rVV10 predicts that Co4Zn [#87] (parallel spins) has an average volume per atom of 11.5 A^3/atom. HSE06+D3 gives Kr [#225] an average volume per atom of 54.6 A^3/atom. GGA-PBEsol gives In2Al2AsSb3 [#42] a direction-averaged hole mass mh (harmonic mean) of 0.079 m_e. PET-OMAD-S (machine-learned potential) predicts that rock-salt InP [#225] has an average volume per atom of 20.4 A^3/atom. In the lab, InP (F-43m) shows a volume of 25.03 Å³/atom (diffraction). vdW-DF-cx predicts that ScIn3AlN5 [#44] has a theoretical band gap Eg of 0.55 eV. r²SCAN gives Ti3Co2NiSi3 [#8] ((001) biaxial strain, ε = +1.5%) a unit cell dimension a of 13.35 Å, a unit-cell parameter b of 3.869 Å, a c-axis lattice parameter of 5.643 Å, a density of 5.148 g/cm3, a mean NN distance of 2.374 Å and a shortest Co–X distance (X in the first shell) of 2.337 Å. OFR2 gives CsCrS2O8 [#147] an enthalpy of formation of -1.69 eV per atom. EV93 gives C10H8BrN3O2 [#11] ((001) biaxial strain, ε = -2%) a theoretical band gap Eg of 2.45 eV. GGA-PBEsol predicts that Cs4BiSbO5 [#8] has an average volume per atom of 27.1 A^3/atom. r²SCAN predicts that TaTi4W5 [#123] has a theoretical band gap Eg of 0.00 eV. GGA-PBEsol gives double perovskite Ba2CdWO6 a Voigt–Reuss–Hill shear modulus of 57.11 GPa, a Young's modulus (Voigt–Reuss–Hill average) of 150.0 GPa, an elastic stiffness constant C11 of 223.1 GPa, an elastic stiffness constant C12 of 89.60 GPa and an elastic stiffness constant C44 of 51.46 GPa. GGA-PBEsol gives hexagonal SrNiO3 [#194] ((11-20) biaxial strain, ε = +1.6%) (remark: doubtful) an electron band mass of 1.27 m_e.